euclase (BeAlSiO₄(OH)); PBE; static dielectric constant κ 7.0; vs measured: static permittivity 6.64 (a mean over directions, by parallel-plate capacitance, on a single crystal)
BeAl2O4 (space group Pnma); r2SCAN+rVV10; static dielectric constant κ 8.7; vs measured: static permittivity 8.93 (chrysoberyl)
vacancy-ordered double perovskite Cs₂TeBr₆ (space group Fm3̄m, #225), structure from r2SCAN with the rVV10 vdW correction; G₀W₀@PBE; calculated bandgap 3.26 eV; vs measured: optical gap 1.9 eV (powder, absorption edge)
bcc Ta; BLYP; elastic constant C33 242 GPa; elastic constant C44 54.4 GPa; elastic constant C66 54.4 GPa; vs measured: C44 82.55 GPa (cubic, single crystal, 298 K)
IrSi3 (space group P63mc); r²SCAN; lattice parameter a 4.725 Å; lattice constant c 6.385 Å; vs measured: a = 4.354, c = 6.628 Å (hexagonal IrSi3 type, powder)
BaV₆O₁₁ (space group P6₃/mmc, #194); PBE0; mean atomic volume 10.9 Å3/atom
B2 ScRh (space group Pm-3m); HSE06+D3; lattice parameter a 3.153 Å; vs measured: a = 3.206 Å (experimental lattice constant quoted from earlier work)
β-RuP4 (space group P-1), on the r2SCAN structure; HISS; calculated minimum direct energy gap 2.61 eV; vs measured: band gap 0.64 eV (h, triclinic, powder, 400 to 550 K, thermal gap, twice the resistivity activation energy, resistivity vs temperature)